Computed values

With PBEsol, we obtain for tungstic oxide [Pbcn, no. 60] (at 8 GPa) (remark: doubtful: the result may have an error that comes from the set-up or the analysis) a reciprocal of the direction-averaged inverse hole effective mass of 1.863 m₀.

With r2SCAN, we obtain for chalcopyrite AgInS2 [I-42d] (-1.5% uniaxial strain along [110]) a reciprocal of the direction-averaged inverse hole effective mass of 0.359 m₀, a strain energy of 0.809 meV atom⁻¹ and a uniaxial stress σ (positive in tension) of -0.653 GPa.

With PBEsol, we obtain for PbCd2SSe2 [Cm] (on the lattice of HgCd2SSe2) a reciprocal of the direction-averaged inverse hole effective mass of 0.838 m₀.

With vdW-DF3-opt2, we obtain for As₂CdCs₄ [R-3m, no. 166] a reciprocal of the direction-averaged inverse hole effective mass of 1.141 m₀.

With PBEsol, we obtain for MnNa₂O₆Te [R3, no. 146] (moments aligned ferromagnetically) a reciprocal of the direction-averaged inverse hole effective mass of 5.653 m₀ and a maximum atom-resolved spin moment of 2.671 μ_B.

With rMS-RPBEl, we obtain for RbY2TlSe4 [P-6m2] a reciprocal of the direction-averaged inverse hole effective mass of 0.805 m₀.

Calculations on CH3Cl3Sn [Pnma] (at 2 GPa) with vdW-DF-cx (remark: doubtful) yield a reciprocal of the direction-averaged inverse hole effective mass of 1.317 m₀.

Calculations on AlInSe3 [R3m] with SG4 yield a reciprocal of the direction-averaged inverse hole effective mass of 0.562 m₀.

With LMBJ, we obtain for Rb5AgAs2 [R-3m] a reciprocal of the direction-averaged inverse hole effective mass of 1.499 m₀.

Calculations on Au₄Fr₃Rb [Pmmm, no. 47] with PBEsol yield a reciprocal of the direction-averaged inverse hole effective mass of 0.163 m₀, a Voigt–Reuss–Hill shear modulus of 8.57 GPa, a VRH Young's modulus of 21.76 GPa, a ν (Hill average) of 0.270 and a v_L (polycrystal) of 1.754 km/s.

Calculations on CF₂O₃S₂ [P3₁21, no. 152] with r2SCAN+D3(BJ) yield a reciprocal of the direction-averaged inverse hole effective mass of 3.712 m₀.

With r2SCAN+rVV10+SOC, we obtain for MgHg2ZnTe4 [P-4m2] (+1% uniaxial strain along [001], other dimensions held) a reciprocal of the direction-averaged inverse hole effective mass of 0.103 m₀.

Calculations on SrS3 [Aea2] (-2.4% biaxial strain in the (001) plane) with r2SCAN yield a reciprocal of the direction-averaged inverse hole effective mass of 0.765 m₀, a strain energy of 5.141 meV atom⁻¹ and a ⟨σ_∥⟩ (tension positive) of -1.253 GPa.

With AM05, we obtain for Au₂In₂S₃Te [C2, no. 5] (remark: doubtful) a reciprocal of the direction-averaged inverse hole effective mass of 0.936 m₀.

With PBEsol, we obtain for H₃Li₃MoO₃ [R3, no. 146] (remark: doubtful) a reciprocal of the direction-averaged inverse hole effective mass of 3.058 m₀.

Calculations on 2H-WSe2 [P63/mmc] (+2.25% shear strain between [11-20] and [1-100]) with GFN1-xTB (tight binding) yield a reciprocal of the direction-averaged inverse hole effective mass of 0.770 m₀, a strain energy of 2.362 meV atom⁻¹ and a shear stress τ of 1.782 GPa. Experimentally, WSe2 (1H monolayer, P63/mmc) has a hole mass of 0.4 m_e (monolayer, doped, scanning SET compressibility).

Calculations on B3N2P [Fmm2] with r2SCAN+D3(BJ) yield a reciprocal of the direction-averaged inverse hole effective mass of 0.423 m₀.

With GFN1-xTB (tight binding), we obtain for GeSi₅ [P2/c, no. 13] a reciprocal of the direction-averaged inverse hole effective mass of 0.288 m₀.

With PBEsol, we obtain for Cd₂Pb₈SSe₃Te₆ [Pm, no. 6] (remark: doubtful: the cells may differ in a second way, such as a distortion that only some of them made, so their differences needn't come from the stated change) a reciprocal of the direction-averaged inverse hole effective mass of 0.305 m₀.

Calculations on Tl4MnHfF12 [R-3m] (at 6 GPa) with LAK yield a reciprocal of the direction-averaged inverse hole effective mass of 1.773 m₀ and a maximum atom-resolved spin moment of 2.780 μ_B.

Calculations on CaPb₂SSnTe₃ [Pm, no. 6] with r2SCAN yield a reciprocal of the direction-averaged inverse hole effective mass of 0.155 m₀.

Calculations on β-cristobalite silicon dioxide [I-42d, no. 122] (biaxially strained by +2.4% in the (100) plane) with LDA (remark: doubtful) yield a reciprocal of the direction-averaged inverse hole effective mass of 7.369 m₀.

With TPSS, we obtain for Cd₄PbSe₅ [R3m, no. 160] (remark: doubtful) a reciprocal of the direction-averaged inverse hole effective mass of 0.862 m₀.

Calculations on Al5As4Sb [I-4] (+2.25% uniaxial strain along [001]) with vdW-DF2 yield a reciprocal of the direction-averaged inverse hole effective mass of 0.159 m₀, a strain energy of 2.689 meV atom⁻¹ and a uniaxial stress σ (positive in tension) of 1.525 GPa.